DFT results

Within revPBE+D3(BJ), Mg3Cu3As4 (space group P-43m) is found to have a density of states within about 0.2 eV of the Fermi level of 0.506 states/eV per atom. Within MACE-MPA-0 (machine-learned potential), tetragonal magnesium metaphosphate (space group P4$_2$/mnm) is found to have a shear modulus (Hill average) of 161.6 GPa, a Young's modulus (Hill average) of 392.8 GPa, an elastic constant C11 of 328.5 GPa, an elastic constant C12 of 125.1 GPa, an elastic constant C13 of 164.7 GPa and an elastic constant C33 of 601.0 GPa. orthorhombic Mg-Sc-Tl compound Mg$_3$Sc$_3$Tl$_2$ (space group Amm2) was studied in PBE, where its density of states within about 0.2 eV of the Fermi level equals 0.750 states/eV per atom. ilmenite-type MnGeO3 (space group R-3) was studied in PBE+U, where its largest spin moment on one atom equals 4.498 μB. When it is measured, the ordered moment is 4.6 μB (for Mn, at 4.2 K, by neutron diffraction, on a powder). cubic Zr$_4$C$_3$N (space group Pm$\bar{3}$m) (using the Ti$_4$C$_3$N cell parameters) was studied in PBEsol, where its mean distance to the nearest neighbour equals 2.135 Å and its mean distance from the Zr site to its 6 nearest neighbours equals 2.135 Å. Within PBE, orthorhombic lithium gold sulfide LiAuS (space group Fddd) (+3% (100) biaxial strain) is found to have a lattice constant a of 8.738 Å, a lattice constant b of 9.419 Å, a lattice constant c of 11.64 Å, a density of 6.542 g/cm³, a mean distance to the nearest neighbour of 2.418 Å and a shortest distance from Au to its first shell of neighbours of 2.337 Å. Experimentally, LiAuS (Fddd) has a = 8.925, b = 8.969, c = 11.206 Å (153 K, diffraction, on the paper's own axes). Within PET-OMat-S (machine-learned potential), monoclinic tin cadmium zinc oxide Sn$_2$CdZnO$_4$ (space group Cm) (remark: without LO-TO splitting) is found to have a top optical phonon of 605 cm-1. GaPO4 (space group I-4) was studied in MACE-MPA-0 (machine-learned potential), where its volume equals 16.0 Å³/atom. Experiment gives GaPO4 (P3121) a volume of 12.60 Å³/atom (173 K, diffraction). zinc-blende aluminum monophosphide (+1% (111) biaxial strain) was studied in PET-OMat-S (machine-learned potential), where its volume equals 21.2 Å³/atom. W2Sn2S5Te3 (space group P3m1) (-1% biaxial strain in the (0001) plane) was studied in rev-vdW-DF2, where its calculated band gap equals 0.00 eV. rhombohedral scandium orthoaluminate (space group R3c) was studied in r²SCAN+rVV10 (remark: doubtful: it includes the strain energy of another functional's geometry), where its energy of formation equals -3.64 eV/atom. Within PBEsol, ZrNbN2 (space group Fd-3m) is found to have an energy of formation of -1.60 eV/atom.